Calculated properties

Within LDA, ZrNbN (P3m1) is found to have a heat of formation of -1.44 eV/atom.
TaP (P6̄m2) was studied in PBEsol, where its ΘD (elastic) equals 454.1 K.
Within SevenNet-l3i5 (machine-learned potential), ScAlN2 (P3m1) (+2.4% biaxial strain in the (0001) plane) (remark: without LO-TO splitting) is found to have a maximum zone-center phonon frequency (no LO-TO splitting) of 668 cm-1.
Within PET-MAD-S 1.6 (machine-learned potential), ordered Sn₀.₂₅Si₀.₇₅ (P3m1) (-1% biaxial strain parallel to (0001)) is found to have a total energy per atom referenced to zero strain of 2.418 meV atom⁻¹ and an avg. in-plane stress (+ = tension) of -1.665 GPa.
Within r2SCAN, SnHgS2 (P-4m2) (remark: doubtful: the gap is so narrow that the bands may be crossed or inverted) is found to have a theoretical Eg of 0.11 eV.
HfNb₃N₄ (P6̄m2) (constrained to the HfZr₃N₄ lattice) was studied in LDA, where its theoretical Eg equals 0.00 eV.
CsK₂La₃S₆ (C2/m) was studied in PBEsol, where its heat of formation equals -1.90 eV/atom.
RuAl (Pm3̄m) (constrained to the RuSi lattice) was studied in PW91 (remark: without LO-TO splitting), where its maximum zone-center phonon frequency (no LO-TO splitting) equals 346 cm-1.
Within PBEsol, AgScO₂ (P6₃/mmc) (constrained to the AgGaO₂ lattice) is found to have an electron effective mass of 0.55 mₑ.
Within HSE06@PBE, rock-salt NaCl (Fm3̄m) (uniaxially strained by +0.8% along [110]) is found to have a theoretical Eg of 6.45 eV. Experiment gives unstrained NaCl (NaCl type, Fm-3m) a band gap of 8.5 eV.
Within MACE-MPA-0 (machine-learned potential), cristobalite-type BAsO₄ (+1% biaxial strain parallel to (001)) is found to have a mean atomic volume of 12.5 A^3/atom. When unstrained BAsO4 (I-4) is measured, the volume is 11.26 Å³/atom (diffraction).
Within PBEsol, ScAuSi (F4̄3m) is found to have an orientationally averaged effective hole mass (harmonic average) of 0.358 mₑ, a Hill-averaged shear modulus GH of 50.10 GPa, an E_VRH of 131.8 GPa, a C11 of 164.8 GPa and a C12 of 95.37 GPa.
Within r2SCAN, HfSiC₂ (R3m) (uniaxially strained by -2% along [0001]) is found to have an avg. transverse strain εT of 0.528 %.
Within MACE-MPA-0 (machine-learned potential), B1 TaC ((001)-plane biaxial strain: +1.6%, cell clamped out of plane) is found to have a softest optical mode frequency at q = 0 (negative if unstable) of 384.8 cm-1.
Within GFN1-xTB (tight binding), fcc Pd (-1% biaxial strain parallel to (001)) is found to have a mean atomic volume of 15.8 A^3/atom. When unstrained Pd (Fm-3m) is measured, the volume is 14.71 Å³/atom (diffraction).
antifluorite Na₂S (Fm3̄m) was studied in PBEsol+SOC, where its theoretical Eg equals 2.40 eV.
Within PET-OMAD-S (machine-learned potential), Pt₂Si₃ (P3̄m1) is found to have a mean atomic volume of 15.8 A^3/atom.
Ba7Sr (Fm-3m) was studied in PET-OMAD-S (machine-learned potential), where its mean atomic volume equals 57.9 A^3/atom.
cubic BaF₂ was studied in HSE06, where its theoretical direct band gap equals 8.961 eV. In the lab, it shows a smallest direct gap of 11.0 eV (fluorite, single crystal, Γ15-Γ1 interband transition, above exciton peak, reflection spectra).
Within PBEsol, delta′-NbN (P6₃/mmc) ((0001)-plane biaxial strain: +2%, cell clamped out of plane) is found to have an average DOS within approximately ±0.2 eV of the Fermi level of 0.224 states/eV per atom, an average vF of 4.710 10⁵ m/s, a direction-averaged Drude plasma frequency of 3.527 eV, an intraband plasma energy for polarisation parallel to the basal plane of 3.278 eV, a c-axis unscreened plasma energy of 3.979 eV and an orientationally averaged ρλ figure of merit of 19.78 10⁻¹⁶ Ω m². Measurements on NbN (Fm-3m) find a plasma energy of 7.17 eV (film, 295 K, Drude-Lorentz fit to published optical spectra), a plasma energy of 10.6 eV (film, ellipsometry) and a plasma energy of 9.15 eV (film, Drude-Lorentz fit to a published dielectric function).
Within HSE06, KLiTe (P4/nmm) (uniaxially strained by -1% along [001]) is found to have a theoretical direct band gap of 3.304 eV.
Within LDA (VWN), BaAlGeH (P3m1) (+2% biaxial strain parallel to (0001)) is found to have an electron effective mass of 0.24 mₑ.
Within PBEsol on HSE06 bands + spin-orbit coupling, rock-salt CaS (Fm3̄m) (uniaxially strained by -1.2% along [001]) is found to have a spherically averaged electron mobility μn (300 K) of 83.08 cm2/V·s, a μe along the stress axis at room temperature of 78.30 cm2/V·s and a μn (⊥ stress, avg., 300 K) of 85.47 cm2/V·s.
Within SevenNet-l3i5 (machine-learned potential), BeO (P4₂/mnm) is found to have a mean atomic volume of 7.3 A^3/atom. Measurements on it find a volume of 6.97 Å³/atom (diffraction).